DFT-r2SCAN predicts that monoclinic V<sub>3</sub>MoO<sub>8</sub> (Cm, no. 8) (at 9 GPa) has a density of states within about 0.4 eV of the Fermi level of 0.361 states/eV per atom. In the lab, unstrained Ba2PCl (R-3m) shows a = 4.631, c = 22.71 Å (diffraction). In the lab, unstrained Ba2PCl (anti-α-NaFeO2 type, R-3m) shows a density of 4.01 g/cm³. DFT-PBEsol gives rhombohedral Ba<sub>2</sub>PCl (R-3m, no. 166) (-1.6% uniaxial strain along [11-20]) a lattice constant c of 22.49 Å, a density of 4.198 g/cm³, a mean distance to the nearest neighbour of 3.176 Å, a shortest distance from Ba to its first shell of neighbours of 3.123 Å, a longest distance from Ba to its first shell of neighbours of 3.354 Å and a mean transverse strain of 0.522 %.